DFT results

When rock-salt PbTe [Fm-3m] is calculated with LDA, the atomic volume is 32.6 Å3/atom. In the lab, PbTe (Fm-3m) shows a volume of 33.90 Å³/atom (diffraction).
When RuSiV [F-43m, cubic] is calculated with MACE-MPA-0 (machine-learned potential), the bulk modulus K is 184 GPa.
We ran PET-OMAD-S (machine-learned potential) on hexagonal diamond silicon (uniaxially strained by +2.4% along [11-20]) and found that its atomic volume is 20.3 Å3/atom. When unstrained Si (Fd-3m) is measured, the volume is 20.02 Å³/atom (300 K, diffraction).
When BiNSr3 [Pm-3m, cubic] is calculated with WC, the atomic volume is 27.8 Å3/atom.
When HfSe4Si [I4_1/amd, tetragonal] is calculated with GGA-PBEsol, the lowest q = 0 optical phonon frequency ν_opt (minus sign if imaginary) is -41.20 cm-1.
When fcc platinum is calculated with GGA-PBEsol, the bulk modulus K is 293 GPa. Experimentally, it has a bulk modulus of 276 GPa (fcc).
We ran LDA on Y2ZnHg [Fm-3m] and found that its atomic volume is 22.5 Å3/atom.
We ran PET-MAD-S 1.6 (machine-learned potential) on hexagonal La2O3 [P-3m1] (at 7.5 GPa) and found that its atomic volume is 15.3 Å3/atom. As measured, La2O3 (Ia-3) at ambient pressure has a volume of 18.62 Å³/atom (diffraction).